| crystal | space group | system | theory | result | experiment |
|---|---|---|---|---|---|
| tetragonal Mg2Ca6CN | P4/mmm, No. 123 | 1/1 superlattice | TASK | DOS near EF (about ±0.4 eV) 0.731 states/eV per atom | - |
| monoclinic SiGeSe2S2 | P21, No. 4 | 2/2 superlattice | HSE06+D3 | volume 26.8 Å³ per atom | - |
| trigonal In2PdCuAu6 | P3m1, No. 156 | 1/1 superlattice | DFT-PBEsol | DOS near EF (about ±0.4 eV) 0.355 states/eV per atom | - |
| orthorhombic GaAlZnV | Pmm2, No. 25 | 2/2 superlattice | PET-OMAD-S (machine-learned potential) | shear modulus (VRH average) 75.60 GPa; modulus of elasticity (Hill average) 188.2 GPa; Poisson's ratio (Hill) 0.245; vL (polycrystal) 5.958 km s⁻¹; vt (polycrystal) 3.464 km s⁻¹; Debye temperature (elastic) 474.3 K | - |
| orthorhombic Ag4Si2TeSSe4 | Pmc21, No. 26 | 2/2 superlattice | DFT-PBEsol | volume 24.1 Å³ per atom | - |
| Hg4SrBi2 | R-3m | - | DFT (r2SCAN) | volumetric mass density 10.29 g/cm³; ⟨dNN⟩ 3.132 Å; lattice constant a 5.324 Å; c lattice constant 25.80 Å; mean bond length at the Bi site for 11-fold coordination 3.388 Å | - |
| orthorhombic W6CrV | Pmmm, No. 47 | 1/1 superlattice | DFT-PBEsol | volume 14.8 Å³ per atom | - |
| SnAu | P6/mmm | 4 + 4 superlattice | r2SCAN-L | volume 23.5 Å³ per atom | SnAu (P63/mmc): volume 22.35 Å³/atom (diffraction) |